Calculated properties

Calculations on PbCaFe2O6 [P4/mmm] with PBE yield a V/N of 11.3 A^3/atom. With PBEsol, we obtain for monoclinic SnSiO₄ [P2₁] a V/N of 18.0 A^3/atom. With PET-OMAD-S+D3(BJ) (machine-learned potential), we obtain for tetragonal Mg₂SnSiN₄ [I4̄] (uniaxial [001] strain of +1.6%) a V/N of 12.0 A^3/atom. With vdW-DF2, we obtain for tetragonal Ba₃Hf₂SnO₉ [P4/mmm] a V/N of 15.6 A^3/atom. With PBEsol+U, we obtain for trigonal Pb₂SSe [P3m1] a V/N of 33.1 A^3/atom. With PBEsol, we obtain for CaZrC4 [P-1] a V/N of 12.7 A^3/atom. With PBEsol, we obtain for half-Heusler ScNiSb [F4̄3m] a V/N of 18.3 A^3/atom. With GFN1-xTB (tight binding), we obtain for In3Ga2P2As3 [R3m] (at 1 GPa) a V/N of 24.9 A^3/atom. With PET-MAD-S 1.6 (machine-learned potential), we obtain for cadmium thiogallate (CdGa₂S₄) (uniaxial [100] strain of -1.5%) a V/N of 22.7 A^3/atom. Experimentally, unstrained CdGa2S4 (I-4) has a volume of 22.37 Å³/atom (diffraction). Calculations on Sr3VMnO8 [R3m] (+1% biaxial strain in the (0001) plane) with PBEsol yield a V/N of 13.9 A^3/atom. With PBE+U, we obtain for triclinic K₄CoGe₂O₇ [P1̄] a V/N of 19.0 A^3/atom. With MS2, we obtain for cubic In₂Cu [Fm3̄m] a V/N of 20.2 A^3/atom. With PBEsol, we obtain for trigonal divanadium nitride (V₂N) [P3̄m1] a V/N of 10.3 A^3/atom. With PBE+D3(BJ), we obtain for monoclinic HfPtS₄ [P2/m] (-2% equibiaxial strain in (100)) a V/N of 19.3 A^3/atom. Calculations on Cs2FBr [P4/mbm] with rSCAN yield a V/N of 35.6 A^3/atom. Calculations on B2 IrAl with PBEsol yield a V/N of 13.4 A^3/atom. Calculations on hexagonal diamond silicon (-1% equibiaxial strain in (101̄0)) with LAK yield a V/N of 20.0 A^3/atom. In experiments on unstrained Si (Fd-3m), the volume is 20.02 Å³/atom (diffraction). With SCAN, we obtain for rhombohedral YIn₂AlO₆ [R3] a V/N of 12.0 A^3/atom. Calculations on trigonal CoAgGa [P3m1] (opposite spins on successive (0001) layers) with PBE yield a V/N of 14.8 A^3/atom. With GFN1-xTB (tight binding), we obtain for trigonal Al₆P₅As [P3m1] (at a pressure of 3 GPa) a V/N of 20.6 A^3/atom. Calculations on tetragonal TlCu₄Se₃ [P4/mmm] with PET-OMAD-S (machine-learned potential) yield a V/N of 18.6 A^3/atom. Calculations on orthorhombic ZrTiSi₄ [F222] (uniaxial [100] strain of +2.4%) with SCAN yield a V/N of 15.6 A^3/atom. With PET-OMat-S (machine-learned potential), we obtain for rhombohedral In₃GaAs₂Sb₂ [R3m] (uniaxial [112̄0] strain of +1%) a V/N of 31.6 A^3/atom. Calculations on C11b molybdenum disilicide (-0.75% equibiaxial strain in (110)) with PBE yield a V/N of 13.4 A^3/atom. In the lab, unstrained MoSi2 (I4/mmm) shows a volume of 13.42 Å³/atom (diffraction). With r2SCAN, we obtain for tetragonal CdAlInTe₄ [I4̄] a V/N of 34.4 A^3/atom. Calculations on PbSi7C8 [Pm] with r2SCAN yield a V/N of 11.2 A^3/atom. Calculations on RhSb3 [Im-3] with PBE yield a V/N of 25.7 A^3/atom. When it is measured, the volume is 24.59 Å³/atom (diffraction). With PBE, we obtain for orthorhombic Fe₂HfSi₂ [Pbcm] a V/N of 13.1 A^3/atom. With PBEsol, we obtain for fcc Ir [Fm-3m] a V/N of 14.1 A^3/atom. Measurements on Ir (Fm-3m) find a volume of 14.15 Å³/atom (diffraction). With LDA, we obtain for hexagonal WMoSe₂Te₂ [P6̄m2] (-1.2% equibiaxial strain in (0001)) a V/N of 21.1 A^3/atom. With PBEsol, we obtain for Ti2Fe4PbC [R-3m] a V/N of 12.5 A^3/atom. With PBE, we obtain for trigonal Ge₇Si₅ [P3m1] a V/N of 22.4 A^3/atom.